First-principles data

Within PBE+D3(BJ), a nanosheet of Sb₂SeTe₂ [R-3m] (2-layer-thick film) is found to have a cleavage energy E_cl of 0.43 J/m². Within DFT-PBE, CoCuAl (110) [F-43m] (t_film = 3.9 Å) is found to have a net spin moment of 0.35 μB/atom. Pd2Te2SeS [P3m1] was studied in optB88-vdW, where its electronic DOS in a window of about ±0.4 eV centered on the Fermi energy equals 0.470 states/eV per atom. AgAl (11-20) [R-3m] (t_film = 4.4 Å) was studied in DFT (LDA), where its electronic DOS in a window of about ±0.2 eV centered on the Fermi energy equals 0.629 states/eV per atom. Within DFT-PBE, ordered W₀.₆Mo₀.₄Ge₀.₈Si₁.₂ [I4mm] is found to have an a-axis lattice constant of 3.272 Å and a c of 40.24 Å. LaY₅Nb₂O₁₄ [C2/m] was studied in DFT-PBEsol, where its E_f equals -3.47 eV per atom. Within PET-OMAD-S (machine-learned potential), BeTiB [P-6m2] is found to have an E_f of -0.59 eV per atom. Within DFT (LDA), CoNiGe₂ (010) [Pmc2₁] (t_film = 17.9 Å) is found to have a work function Φ of 4.50 eV. A neutral Sn vacancy defect (site 4 of 5) in CdSn₅S₆ [Pm] (vs. pure elements, 24 atoms/cell) was studied in PET-OMat-S (machine-learned potential) (remark: doubtful: it includes the strain energy of another functional's geometry), where its defect formation enthalpy ΔH_f equals 1.06 eV. Within DFT (LDA), Zr₂IrAuSn₂ (11-20) [R3m] (t_film = 9.0 Å) is found to have a calculated VBM–CBM gap of 0.00 eV. Se substituting for S (site 1 of 4) in W3MoS8 [Pmm2] (1 in 16) was studied in r2SCAN+D3(BJ)-ATM, where its calculated largest energy gap near the Fermi level equals 0.904 eV and its calculated HOMO-LUMO energy gap ΔE_HL equals 0.904 eV. Experimentally, Mo0.25W0.75S2 (alloy, P63/mmc) has an optical gap of 1.9 eV (1 layer, reflectance contrast at room temperature). Within DFT-PBE, a neutral Si vacancy (site 1 of 2) in PdNiSi2 [Pmn21] (32-atom cell) is found to have an electronic DOS in a window of about ±0.4 eV centered on the Fermi energy of 0.275 states/eV per atom. Within DFT-PBE, KAlTe₂ [I4/mcm] is found to have a highest Γ-point phonon frequency of the simulation cell of 330.4 cm^-1. Within DFT-PBEsol, ordered In₀.₆Ga₀.₄P₀.₄As₀.₆ [R3m] is found to have a C44 of 29.56 GPa, a VRH Poisson's ratio of 0.278, a Vickers hardness (empirical model) of 5.078 GPa, a polycrystalline longitudinal sound velocity of 4.606 km s⁻¹, a speed of sound (shear waves, polycrystal) of 2.556 km s⁻¹ and a θ_D from elastic constants of 290.4 K. Within PBE+D3(BJ), a neutral S vacancy defect (site 1 of 4) in NbWS₄ [R3m] (supercell size: 24 atoms) is found to have a mean radial displacement of the defect's first coordination shell (positive outward) of -0.032 Å and a max. displacement of host atoms of 0.037 Å. I at the Te position (site 2 of 4) in Sn₂GeSeTe₂ [Cm] (x_I = 25%) was studied in DFT-PBE, where its a-axis lattice constant equals 24.05 Å, its lattice parameter b equals 4.272 Å, its c equals 7.375 Å, its ⟨d⟩ from the doped site to its 3 NNs equals 3.236 Å and its volumetric strain based on volume per atom equals 1.130 %.